Computed values

GeSi11 (space group Cm) was studied in PBE, where its unit cell dimension a equals 12.89 Å, its unit-cell parameter b equals 3.889 Å, its lattice constant c equals 10.99 Å, its density equals 2.543 g/cm³, its average nearest-neighbor distance equals 2.372 Å and its conventional unit cell angle β equals 115.2 deg.
Within LDA, AlGaIn2Se6 (space group P-6m2) is found to have a formation energy per atom of -0.46 eV atom⁻¹.
Within PBEsol, GeO5W (space group I4mm) is found to have a unit cell dimension a of 5.052 Å, a lattice constant c of 8.814 Å, a density of 4.968 g/cm³, an average nearest-neighbor distance of 1.805 Å, a shortest Ge–neighbor distance in the first coordination shell of 1.812 Å and a longest Ge bond length in the first coordination shell of 1.812 Å.
NbC (columbium carbide) (space group P63/mmc) (in the unit cell of NbN) was studied in PBEsol (remark: doubtful), where its avg. Fermi velocity vF equals 4.438 10⁵ m/s.
Within HSE06@PBE, a two-dimensional (2D) nanosheet of As2Ge3P4Si3 (remark: doubtful) is found to have an ionisation energy of 5.84 eV.
N4Ti7Zr (space group Amm2) (uniaxial strain ∥ [001]: -2%) was studied in PBE, where its average DOS within approximately ±0.4 eV of the Fermi level equals 0.529 states/eV per atom, its elastic strain energy equals 5.857 meV atom⁻¹ and its σ (uniaxial, tension positive) equals -7.454 GPa.
Within PET-MAD-S 1.6 (machine-learned potential), Al5Ga3Sr2 (space group P2) (uniaxial strain ∥ [001]: -3.6%) is found to have an elastic strain energy of 8.693 meV atom⁻¹ and a σ (uniaxial, tension positive) of -3.713 GPa.
In experiments on YTaO4 (P2/c), the volume is 12.22 Å³/atom (diffraction). Within PBEsol, YTaO4 (yttrium orthotantalate) (space group P-4m2) is found to have an atomic volume of 11.2 A^3/atom.
A sheet of ReTe2 (on the lattice of WTe2) was studied in PBEsol, where its lowest zone-centre optic mode frequency (negative when imaginary) equals 119.7 cm^-1.
Within r2SCAN, CoCs3Ge2O7 (space group C2/c) is found to have a magnetic moment per atom of 0.31 μB/atom.
Within PBEsol, Cu2MnPtS4 (space group I-42m) is found to have a formation energy per atom of -0.29 eV atom⁻¹.
Within SevenNet-0 (machine-learned potential), B4Fe3Ni (space group Pmn21) ((100)-plane biaxial strain: +2.25%, cell clamped out of plane) is found to have an elastic strain energy of 11.36 meV atom⁻¹ and an average in-plane stress (tensile positive) of 9.602 GPa.